chalcopyrite AgGaTe₂ was studied in r2SCANh, where its computed band gap equals 1.3 eV. Measurements on it find a band gap of 1.32 eV.

Within r2SCAN+rVV10, R-3c LaCuO3(10-14) on I4/mmm Hf3Te2(001) is found to have a work of separation of 1.24 J/m², a shortest distance across of 1.97 Å and a contact potential of 2.02 eV.

Within r2SCAN+rVV10 with HSE06 band edges, K₂PtS₂(011) on trigonal La₂O₃(011̄1) is found to have a valence offset (film less substrate) of 1.76 eV and a conduction offset (film less substrate) of -1.11 eV.

ThTe(110) deposited on InN(101̄0) was studied in r2SCAN+rVV10, where its shortest distance across equals 2.22 Å and its interface dipole equals -1.53 eV.

the W(110)–N-terminated MoN(112̄0) (δ-MoN structure) interface was studied in r2SCAN+rVV10, where its work of separation equals 3.75 J/m², its work of adhesion (at most twice the metal's surface energy) equals 3.75 J/m², its contact angle equals 92.3 degrees and its spacing equals 1.21 Å.

Within r2SCAN+rVV10 with HSE06 band edges, monolayer WSe₂ contacted by Sc(101̄0) (remark: the sheet didn't stay whole; this method failed a lab check: a barrier's change between two contacts, against spectra) is found to have an electron barrier of 0.830 eV and a hole barrier of 0.919 eV.

I-42d AgAlSe2(110) on Fd-3m Si(111) was studied in r2SCAN+rVV10, where its shortest distance across equals 2.33 Å.

Within r2SCAN+rVV10, CrB(010) deposited on Bi₂Te₃(0001) is found to have a shortest distance across of 2.45 Å and an interface dipole of -0.313 eV.

Within r2SCAN+rVV10, the Cu₃Au(111)–Nb₂O₅(100) (B-type pentoxide structure) interface (remark: this method failed a lab check: a work of adhesion's change between two substrates) is found to have a work of separation of 0.700 J/m², a work of adhesion (at most twice the metal's surface energy) of 0.698 J/m² and a contact angle of 125 degrees.

Within r2SCAN+rVV10, TiTc(100) deposited on AuSn₄(010) is found to have a work of separation of 3.54 J/m², a shortest distance across of 2.69 Å and a contact potential of -0.110 eV.

YGe(111) deposited on MgTa₂O₆(101) was studied in r2SCAN+rVV10 (remark: this method failed a lab check: work of separation), where its work of separation equals 1.32 J/m².

Pa-3 RuS2(100) on P42/nmc HfO2(001) was studied in r2SCAN+rVV10 with HSE06 band edges, where its valence offset (film less substrate) equals 2.43 eV and its conduction offset (film less substrate) equals -2.12 eV.